{"compound": "1T-palladium ditelluride", "system": "on the lattice of NiTe2", "method": "WC", "density of states within about 0.2 eV of the Fermi energy [states/eV per atom]": 0.483}
{"compound": "Li2Mg3As2Te", "space_group": "P4/mmm", "method": "DFT (PBEsol)", "density of states within about 0.2 eV of the Fermi energy [states/eV per atom]": 0.260}
{"compound": "Ge2SbAuTe5", "space_group": "P3m1", "method": "DFT-LDA", "density of states within about 0.2 eV of the Fermi energy [states/eV per atom]": 0.665}
{"compound": "NbRuIrCo", "space_group": "Pmmm", "method": "PW91", "density of states within about 0.2 eV of the Fermi energy [states/eV per atom]": 0.799, "average Fermi velocity [10⁵ m/s]": 4.209}
{"compound": "CrMoN2", "space_group": "P-3m1", "system": "+2.4% biaxial strain in the (0001) plane", "method": "DFT (PBE)", "remark": "doubtful", "density of states within about 0.2 eV of the Fermi energy [states/eV per atom]": 0.729, "average Fermi velocity [10⁵ m/s]": 3.987, "energy difference ΔE with respect to the unstrained lattice [meV/atom]": 20.12, "average in-plane stress (tensile positive) [GPa]": 14.13}
{"compound": "AgTi3Se6", "space_group": "P-3m1", "method": "DFT-LDA", "density of states within about 0.2 eV of the Fermi energy [states/eV per atom]": 0.463}
{"compound": "antiperovskite Cr3GaN", "space_group": "Pm-3m", "method": "DFT-LDA", "density of states within about 0.2 eV of the Fermi energy [states/eV per atom]": 0.954, "G_Hill [GPa]": 132.1, "Young's modulus (Voigt–Reuss–Hill average) [GPa]": 343.2, "elastic tensor component C11 [GPa]": 561.9, "elastic tensor component C12 [GPa]": 146.6, "elastic tensor component C44 [GPa]": 96.74}
{"compound": "FeGa2Te4", "space_group": "P-42m", "system": "+2% biaxial strain in the (001) plane", "method": "DFT (PBEsol)", "remark": "not the ground state", "density of states within about 0.2 eV of the Fermi energy [states/eV per atom]": 0.469, "near-EF spin polarization [%]": -64.14, "largest single-site spin moment (m_max) [μ_B]": 3.031, "energy difference ΔE with respect to the unstrained lattice [meV/atom]": 3.549, "average in-plane stress (tensile positive) [GPa]": 0.989}
{"compound": "vanadium mononitride", "space_group": "P6_3/mmc", "method": "PW91", "density of states within about 0.2 eV of the Fermi energy [states/eV per atom]": 0.392, "average Fermi velocity [10⁵ m/s]": 2.658, "energy per atom referenced to the WC-type structure [meV/atom]": 97.70}
{"compound": "CoNiGeSi", "space_group": "Pm", "system": "-2.4% uniaxial strain along [100], other dimensions held", "method": "DFT (PBE)", "density of states within about 0.2 eV of the Fermi energy [states/eV per atom]": 0.339, "energy difference ΔE with respect to the unstrained lattice [meV/atom]": 6.558, "uniaxial stress (tension positive) [GPa]": -6.808}
{"compound": "Mg2AuIn", "space_group": "Pmm2", "system": "+2% biaxial strain in the (010) plane, other dimensions held", "method": "WC", "density of states within about 0.2 eV of the Fermi energy [states/eV per atom]": 0.339, "average Fermi velocity [10⁵ m/s]": 10.04}
{"compound": "B1 chromium mononitride", "method": "DFT (PBE)", "remark": "not the ground state", "density of states within about 0.2 eV of the Fermi energy [states/eV per atom]": 1.159, "average Fermi velocity [10⁵ m/s]": 2.149, "near-EF spin polarization [%]": 71.51, "G_Hill [GPa]": 103.4, "Young's modulus (Voigt–Reuss–Hill average) [GPa]": 264.4, "elastic tensor component C11 [GPa]": 371.8, "experiment": "Young's modulus = 400 GPa (298 K); CrN (Fm-3m): C11 = 540 GPa (film, X-ray diffraction strain analysis of a polycrystalline coating)"}
{"compound": "orthorhombic GeNi", "space_group": "Pnma", "method": "DFT (PBEsol)", "density of states within about 0.2 eV of the Fermi energy [states/eV per atom]": 0.271, "melting temperature [K]": 1095, "experiment": "melting point = 860 °C"}
{"compound": "HfMoN2", "space_group": "P-6m2", "system": "-0.8% biaxial strain in the (10-10) plane", "method": "DFT (PBEsol)", "density of states within about 0.2 eV of the Fermi energy [states/eV per atom]": 0.289, "average Fermi velocity [10⁵ m/s]": 2.389, "energy difference ΔE with respect to the unstrained lattice [meV/atom]": 2.954, "average in-plane stress (tensile positive) [GPa]": -5.489}
{"compound": "RhNi2Cu2", "space_group": "I4/mmm", "system": "on the lattice of CoNi2Cu2", "method": "vdW-DF-C09", "density of states within about 0.2 eV of the Fermi energy [states/eV per atom]": 1.332, "near-EF spin polarization [%]": -45.51, "largest single-site spin moment (m_max) [μ_B]": 0.475}
{"compound": "MnP-type nickel monosilicide", "system": "-1.2% uniaxial strain along [001]", "method": "PW91", "density of states within about 0.2 eV of the Fermi energy [states/eV per atom]": 0.268, "energy difference ΔE with respect to the unstrained lattice [meV/atom]": 0.369, "uniaxial stress (tension positive) [GPa]": -1.133}